Calculated properties

r2SCAN+SOC gives TiRh7 [Fm-3m] (-2% biaxial strain in the (110) plane) (remark: doubtful: the k-mesh, or the interpolation on it, may be too coarse) an electronic density of states near the Fermi level (within about 0.2 eV) of 0.822 states/eV per atom.
r²SCAN predicts that tetragonal V8Ta [I4/mmm] has an electronic density of states near the Fermi level (within about 0.2 eV) of 1.549 states/eV per atom.
r²SCAN gives orthorhombic Ba2GaSn2 [Cmc21] an electronic density of states near the Fermi level (within about 0.2 eV) of 0.682 states/eV per atom.
PBEsol gives tetragonal Rh4AuCd3 [P4/mmm] an electronic density of states near the Fermi level (within about 0.2 eV) of 1.284 states/eV per atom.
LAK predicts that monoclinic NbWCN [Pm] (-1% (001) biaxial strain) has an electronic density of states near the Fermi level (within about 0.2 eV) of 0.277 states/eV per atom.
AM05 predicts that orthorhombic Sc3RhRu2Ge3 [Amm2] has an electronic density of states near the Fermi level (within about 0.2 eV) of 0.446 states/eV per atom.
MS1 predicts that tetragonal Ta4AlW5 [P4/mmm] (+2.4% (100) biaxial strain, out-of-plane dimension fixed) has an electronic density of states near the Fermi level (within about 0.2 eV) of 0.768 states/eV per atom.
r²SCAN gives PtFe [R-3m] an electronic density of states near the Fermi level (within about 0.2 eV) of 0.793 states/eV per atom, a Fermi velocity averaged over the Fermi surface of 4.513 10⁵ m/s, a DOS spin polarization near EF of -60.55 %, a G_VRH of 84.06 GPa, a VRH Young's modulus of 223.4 GPa and a C11 of 354.5 GPa. When PtFe (P4/mmm) is measured, the shear modulus is 90.5 GPa (293 K, electromagnetic acoustic resonance) and the Young's modulus is 237.2 GPa (293 K, electromagnetic acoustic resonance).